First-principles data

1. Ba₂O₇Si₂Tl₂ (R-3m): r2SCAN CBM effective mass 1.20 mₑ
2. tetragonal SeTl: r2SCAN CBM effective mass 0.25 mₑ; vs experiment: electron mass 0.3 m_e (conductivity and Hall effect)
3. Cd₅Cl₂Te₄ (P-4m2): r²SCAN+rVV10 CBM effective mass 0.13 mₑ
4. Ga₂AlN₃ (gallium aluminum nitride) (Cmc2₁): r2SCAN CBM effective mass 0.25 mₑ
5. BIn₃S₃ (P2₁/m): r2SCAN CBM effective mass 0.44 mₑ
6. CuHgIS (Pna2₁): r²SCAN+rVV10 CBM effective mass 0.25 mₑ
7. HfZrS6 (Pm), carriers: electrons: HSE06 with spin-orbit coupling where it matters CBM effective mass 0.70 mₑ
8. Ba2TiPoO6 (R-3): r2SCAN CBM effective mass 1.88 mₑ